Computed values

Within r²SCAN, ordered CdHf<sub>0.5</sub>Ti<sub>0.5</sub>O<sub>3</sub> [R3, #146] is found to have a volume of 13 Å³/atom.
Within PBEsol, Ni<sub>2</sub>CoAl<sub>3</sub> [Cmmm, #65] is found to have a volume of 12 Å³/atom.
La<sub>6</sub>Sn<sub>3</sub>O<sub>2</sub> [I4/mmm, #139] ((001) biaxial strain, ε = +2.4%) was studied in r²SCAN, where its volume equals 30 Å³/atom.
Within HSE06, Sr<sub>2</sub>Sc<sub>2</sub>O<sub>5</sub> [P4/mmm, #123] is found to have a volume of 14 Å³/atom.
ordered Ga<sub>0.6</sub>In<sub>0.4</sub>P<sub>0.4</sub>Sb<sub>0.6</sub> [I-4m2, #119] was studied in PBEsol, where its volume equals 27 Å³/atom.
Within r²SCAN, Ru<sub>3</sub>Ni<sub>2</sub> [R-3m, #166] is found to have a volume of 13 Å³/atom.
BaCaP [P4/nmm, #129] was studied in PBEsol+D3(BJ), where its volume equals 27 Å³/atom.
BaAs [P6<sub>3</sub>/mmc, #194] was studied in r²SCAN, where its volume equals 36 Å³/atom.
Within r²SCAN, Mg4Zn4S7Se [P3m1] (-1.5% biaxial strain in the (10-10) plane) is found to have a volume of 21 Å³/atom.
InAl<sub>4</sub>NAs<sub>4</sub> [R3m, #160] was studied in r²SCAN, where its volume equals 21 Å³/atom.
Within PBEsol, trirutile-type NiTa<sub>2</sub>O<sub>6</sub> is found to have a volume of 11 Å³/atom. As measured, it has a volume of 11.33 Å³/atom (diffraction).
Within rev-vdW-DF2, Ca2SOCl2 [C2] is found to have a volume of 22 Å³/atom.
CoPSe [P2<sub>1</sub>/c, #14] ((100) biaxial strain, ε = +2.4%) was studied in r²SCAN, where its volume equals 15 Å³/atom.
cubic BaZrO3 [Pm-3m] was studied in rigid-ion Morse (force field), where its volume equals 15 Å³/atom. Experimentally, it has a volume of 14.73 Å³/atom (diffraction).
ordered Si<sub>0.5</sub>Ge<sub>0.125</sub>Sn<sub>0.375</sub> [P3m1, #156] was studied in r²SCAN+D3(BJ), where its volume equals 26 Å³/atom.
PdZn [Pmmn, #59] was studied in r²SCAN, where its volume equals 14 Å³/atom. Measurements on PdZn (P4/mmm) find a volume of 14.06 Å³/atom (diffraction).
Within PBEsol, Ca<sub>2</sub>TaTiO<sub>6</sub> [R3, #146] is found to have a volume of 12 Å³/atom.
Within HSE06, fluorite-type NpH<sub>2</sub> ((001) biaxial strain, ε = +0.8%) (remark: not the ground state) is found to have a volume of 12 Å³/atom.
Within CHGNet 0.3.0 (machine-learned potential), cubic Na<sub>3</sub>SbSe<sub>4</sub> (under an applied pressure of 4.5 GPa) is found to have a volume of 21 Å³/atom. Experiment gives Na3SbSe4 (I-43m) at ambient pressure a volume of 26.38 Å³/atom (diffraction).
Within rev-vdW-DF2, ordered As<sub>2</sub>Se<sub>0.25</sub>S<sub>1.25</sub>Te<sub>1.5</sub> [Pm, #6] is found to have a volume of 25 Å³/atom.
Within OFR2, CsCl-type RhIn is found to have a volume of 16 Å³/atom. Experiment gives it a volume of 16.32 Å³/atom (diffraction).
ordered Zn<sub>0.5</sub>Hg<sub>0.5</sub>S<sub>0.25</sub>Se<sub>0.75</sub> [P3m1, #156] ((0001) biaxial strain, ε = +1.6%) was studied in HSE06, where its volume equals 26 Å³/atom.
Within r²SCAN, ScPd5Al4 [P4/mmm] is found to have a volume of 15 Å³/atom.
Sc2Cu2Al2InSn [Cmmm] was studied in r²SCAN, where its volume equals 18 Å³/atom.